Computed values

Within GW (G0W0@PBE), t-zirconium dioxide (-1% biaxial strain in the (001) plane) is found to have a calculated energy band gap of 5.65 eV. As measured, unstrained ZrO2 (tetragonal, P42/nmc) has a band gap of 5.8 eV. Na3CaYSe4 [P-43m, no. 215] was studied in DFT (PBE), where its hole effective mass (harmonic mean over directions) equals 1.166 m₀. Pb4MgSnTe6 [P-3m1, no. 164] was studied in MACE-MPA-0 (machine-learned potential) (remark: without LO-TO splitting), where its top zone-centre optical mode equals 198 1/cm. Within SevenNet-0 (machine-learned potential), VMo7N8 [P3m1, no. 156] is found to have a volume of 10.1 Å³ per atom. A 2D sheet of platinum diselenide (PtSe2) (+2.4% uniaxial strain in its plane, at right angles to a shortest lattice vector) was studied in GLLB-SC (remark: doubtful), where its me* equals 0.31 m₀. Zn4Se3Te [Cm] was studied in Stillinger-Weber (force field), where its volume equals 24.3 Å³ per atom. silica (SiO2) [C2, no. 5] (+1% biaxial strain in the (001) plane) was studied in DFT-LDA, where its volume equals 16.7 Å³ per atom. When unstrained SiO2 (P3221) is measured, the volume is 12.56 Å³/atom (298 K, diffraction). Within RPBE, a sheet of NbSnS4 is found to have a DOS within ~0.2 eV of EF of 0.484 states/eV per atom. yttrium orthoaluminate (YAlO3) [R-3, no. 148] (at 4.5 GPa) was studied in DFT (PBEsol) (remark: doubtful), where its me* equals 0.71 m₀. Within DFT (PBE), TaNb3P4 [Pm, no. 6] (+1% uniaxial strain along [001], other dimensions held) is found to have an average nearest-neighbor distance ⟨dNN⟩ of 2.456 angstrom, a minimum first-shell distance around Ta of 2.406 angstrom and a largest Ta–ligand distance in the first coordination shell of 2.654 angstrom. Within RPBE+U, a 2D sheet of chromium(III) oxychloride (CrOCl) is found to have a magnetization M of 1.00 μB/atom. Zn5S2Se2Te [R3m, no. 160] (+2.4% biaxial strain in the (10-10) plane, other dimensions held) was studied in DFT (PBE), where its E(ε) − E(0) equals 10.09 meV per atom and its average of the two in-plane principal stresses (tension taken as positive) equals 2.897 GPa.